Simulation summary

Li3Se4 (P-1) was studied in Meep, on r2SCAN+rVV10 with the gap of HSE06, where its wire-grid polarizer extinction ratio at 193 nm equals 34.7 dB and its transmittance of the wire-grid polariser at a wavelength of 193 nm equals 30 %.

D03-ordered Fe3Co was studied in phonons alone in PBEsol, with the spins held in order, at 300 K, where its electron mean free path due to electron-phonon scattering at room temperature equals 23.4 nm and its electron-phonon resistivity ρe-ph at room temperature equals 5.67 μΩ·cm.

FeHf4S8 (F-43m) was studied in r2SCAN+rVV10, where its net magnetization equals 0.00 μB/atom.

Ti2WO7 (C2/m) was studied in r2SCAN+U, where its G-modulus equals 73 GPa and its Young's modulus E equals 189 GPa.

CaOs2O6 (P42/mnm) was studied in r2SCAN meta-GGA, where its bulk modulus B equals 212 GPa.

Within Boltzmann transport with scattering in proportion to the density of states (r2SCAN's bands fitted to HSE06's, with spin-orbit coupling), Ba3MgTe2S3 (P63/m) (temperature: 600, bands: hse06) is found to have a Seebeck coefficient S at 600 K and zero doping for a scattering rate proportional to the density of states of -586 μV/K.

Within r2SCAN+U, Rb3NiO2(O2) (C2/m) is found to have a calculated band gap Eg of 0.27 eV.

B2CS (I-42d) was studied in r2SCAN's bands fitted to HSE06's (with spin-orbit coupling), where its Eg used (HSE06+SOC) equals 2.20 eV.

the (011) KNa2Pb3Mg3In3Se12 surface (I222) was studied in r2SCAN meta-GGA, where its E_surf equals 0.31 J/m^2.

delafossite CuAlO2 (R-3m) (temperature: 300) was studied in r2SCAN meta-GGA, where its highest principal lattice thermal conductivity (LTC) at room temperature from an r2SCAN phonon BTE calculation equals 72.66 W/(m·K), its direction-averaged phonon thermal conductivity of the isotopically pure crystal at room temperature from the Boltzmann transport equation with r2SCAN equals 62.67 W/(m·K), its four-phonon contribution to the total scattering rate of heat-carrying phonons at room temperature (BTE, r2SCAN) equals 10.1 %, its mean free path above which phonons carry half of the heat at room temperature (Boltzmann transport, r²SCAN) equals 80.9 nm, its c-axis phonon thermal conductivity κph at room temperature (Boltzmann transport equation, r²SCAN meta-GGA) equals 72.66 W/(m·K) and its ratio of lattice thermal conductivity to coefficient of linear thermal expansion at room temperature (r2SCAN) equals 9.58 MW/m. Measurements on it find a thermal conductivity of 3.5 W/(m K) (delafossite, 298 K).

LuTe3 (Cmcm) was studied in r2SCAN+D4, where its formation energy per atom equals -0.93 eV per atom.

Mg2VO3 (C2/m) was studied in r2SCAN+U, where its ρ_calc equals 4.28 g/cc and its energy relative to the most stable decomposition products equals 0 meV atom⁻¹.

Within r2SCAN meta-GGA, CaRhAl4As2 (R-3m) is found to have an atomic volume of 19.9 Å³/atom.

Nb2WO3 (P4/mmm) was studied in r2SCAN meta-GGA, where its formation energy per atom equals -1.86 eV per atom.

Within r2SCAN+U, Sr3UO6 (P21/c) is found to have a net magnetization of 0.00 μB/atom.

BaWO3F2 (Pbcm) was studied in r2SCAN meta-GGA, where its formation energy per atom equals -3.09 eV per atom.

δ-GaSe was studied in DD-r2SCANH with spin-orbit coupling, where its calculated band gap Eg equals 2.20 eV. Experiment gives GaSe (P63mc) a band gap of 3.5 eV (film, 1 layer, 77 K, scanning tunnelling spectroscopy).

YSi3O (P-3m1) was studied in r2SCAN meta-GGA, where its atomic volume equals 18.4 Å³/atom.

TiW3O8 (P3m1) was studied in r2SCAN+U, where its atomic volume equals 10.9 Å³/atom.

Within r2SCAN+rVV10, K2Li2Ba4Ag4Po3Te9 (Imm2) is found to have a ρ_calc of 6.29 g/cc, an energy relative to the most stable decomposition products of 7 meV atom⁻¹ and an atomization energy per atom of 3.43 eV per atom.

Sc2BeSi3 (P6/mmm) was studied in r2SCAN+rVV10, where its G-modulus equals 82 GPa and its Young's modulus E equals 196 GPa.

the (110) HfTi2Nb3 surface (Cmmm) was studied in DFT (PBEsol), where its E_surf equals 2.09 J/m^2.

Within r2SCAN meta-GGA, NaLiB2C2 (P-3m1) is found to have a ρ_calc of 2.46 g/cc, an energy relative to the most stable decomposition products of 16 meV atom⁻¹ and an atomization energy per atom of 5.32 eV per atom.

K8Pd6Se13 (R-3m) was studied in r2SCAN meta-GGA, where its G-modulus equals 11 GPa and its Young's modulus E equals 30 GPa.

Within r2SCAN meta-GGA, ZrNb2O (P4/nmm) is found to have an atomic volume of 15.2 Å³/atom.

BiCuSe2 (Pnma) was studied in Meep, on r2SCAN with the gap of HSE06, where its wire-grid polarizer extinction ratio at 365 nm equals 30.7 dB and its transmittance of the wire-grid polariser at a wavelength of 365 nm equals 65 %.

Within strained cells' stresses (r2SCAN), ZnInGaO4 (Imma) (temperature: 300, bands: hse06, carriers: electrons, doping: 19) is found to have a longitudinal modulus CL as entered in AMSET of 269 GPa.

Cs3Ba2W2O8(AsO4) (P-1) was studied in r2SCAN0, where its calculated band gap Eg equals 6.30 eV.

Ca2Ge3Cl2F12 (P1) was studied in HSE06 hybrid DFT, where its calculated band gap Eg equals 4.92 eV.

LiNi4H5 (I4/m) (spin-orbit: if heavy) was studied in r2SCAN meta-GGA, where its ωln equals 42.1 meV, its clean-limit London penetration depth (r2SCAN, with any spin-orbit correction) equals 55 nm, its r2SCAN superconducting coherence length in the clean limit, including any spin-orbit correction equals 170 nm, its superconducting gap variation across the Fermi surface (r2SCAN, SOC-corrected where applicable) equals 63 % and its λ × mean-squared phonon energy from r2SCAN (SOC correction included, if any) equals 2060 meV².

half-Heusler ScNiBi was studied in HSE06 hybrid DFT, where its calculated smallest direct gap equals 1.30 eV.

Within DFT-LDA, InBi2 (P-3m1) is found to have a G-modulus of 17 GPa and a Young's modulus E of 46 GPa.